GGA-PBEsol gives NbMoV2Se8 in Pmmm (remark: doubtful) a maximum site-projected spin moment of 0.748 μB.

LDA+U predicts that MnPS3 in No. 12 (+2.25% [010] uniaxial strain) (remark: doubtful: the result may have an error that comes from the set-up or the analysis) has a maximum site-projected spin moment of 4.349 μB. Measurements on unstrained MnPS3 (monoclinic layered, antiferromagnetic, C2/m) find an ordered moment of 4.43 μB (for Mn, neutron powder diffraction).

PBE+U gives BaMn2B2O7 in No. 1 a maximum site-projected spin moment of 3.960 μB.

vdW-DF-cx predicts that Mn2P2S3Se3 in No. 146 ((0001)-plane biaxial strain: +1%, cell clamped out of plane) has a maximum site-projected spin moment of 4.318 μB. As measured, unstrained MnPS1.5Se1.5 (alloy, layered rhombohedral, MnPSe3 type, R-3) has an ordered moment of 4.37 μB (for Mn, 15 K, neutron magnetic PDF).